[PBE+D3(BJ)] TaPt₄S₁₀ in C2/m, -3% biaxial strain parallel to (100), zero out-of-plane strain (remark: doubtful): mean density of states in a window of roughly ±0.4 eV centred on E_F = 0.258 states/eV per atom
[DFT (r2SCAN)] ScIn₂YN₄ in P3m1, (112̄0)-plane biaxial strain: +1.5%: ε_zz (z normal to the (112̄0) plane) = -1.506 %
[DFT (PBEsol)] LuIn₃ in Pm3̄m: Poisson's ratio (Hill) = 0.303, isotropic aggregate V_P = 3.303 km/s, transverse sound velocity v_t of the polycrystalline aggregate = 1.754 km/s, Debye characteristic temperature from elastic data = 204.8 K [experiment: Debye temperature 151 K (single crystal, Grüneisen-Bloch fit to resistivity)]
[r2SCAN+D3(BJ)] HgI in Fm3̄m (remark: doubtful): ρ_calc = 8.193 g/cm³ [experiment: HgI (tetragonal, I4/mmm): density 7.7 g/cm³]
[HSE06@PBE] K₃CO₃F in R3̄c, (101̄0)-plane biaxial strain: +1%: computed electronic band gap = 5.59 eV
[SevenNet-l3i5 (machine-learned potential)] Pt₂Pd in P3̄m1 (remark: without LO-TO splitting): highest-frequency Γ mode without LO–TO splitting = 177 1/cm
[DFT (PBEsol)] hcp Re in P63/mmc: frequency of the lowest Γ-point optical mode (negative values denote imaginary frequencies) = 87.35 1/cm
[rev-vdW-DF2] Ge₂Ga₂Te₅ in P3̄m1: unit-cell parameter a = 4.122 Å, lattice parameter c = 16.61 Å, ρ_calc = 6.268 g/cm³, mean nearest-neighbour (NN) spacing = 2.841 Å
[GLLB-SC] Bi₄S₃Te₃, 2D sheet, biaxially strained in plane by +2.4% (remark: doubtful): hole effective mass m_h* harmonically averaged over directions = 0.314 m_e
[DFT (PBEsol)] Pb3Si5C4 in P3m1, on the lattice of Sn3Si5C4: mean density of states in a window of roughly ±0.4 eV centred on E_F = 0.203 states/eV per atom
[SevenNet-0 (machine-learned potential)] Hf₃Co₃GeSi₂ in P6̄2m: G_VRH = 53.50 GPa, E_Hill = 145.0 GPa, elastic stiffness constant C11 = 226.2 GPa, elastic stiffness constant C12 = 128.2 GPa, elastic stiffness constant C13 = 143.6 GPa, elastic stiffness constant C33 = 216.4 GPa
[PBE+D3(BJ)] VPtSe₄ in C2/m: mean density of states in a window of roughly ±0.2 eV centred on E_F = 0.404 states/eV per atom, spin polarisation of the electronic states near the Fermi level = 60.88 %, maximum local spin moment = 1.306 μ_B
[MACE-MPA-0+D3(BJ) (machine-learned potential)] TiSi3O8 in P3m1: formation energy per atom = -2.95 eV atom⁻¹
[r2SCAN+rVV10] body-centered cubic W: cell volume per atom = 15.7 Å³ per atom [experiment: volume 15.85 Å³/atom (298 K, diffraction)]
[GFN1-xTB (tight binding)] Si in P43212: cell volume per atom = 20.2 Å³ per atom [experiment: Si (Fd-3m): volume 20.02 Å³/atom (298 K, diffraction)]
[DFT (PBE)] MgGeN₂ in R3m: computed minimum direct energy gap = 0.280 eV [experiment: MgGeN2 (Pna21): band gap 4.28 eV (film, optical transmittance)]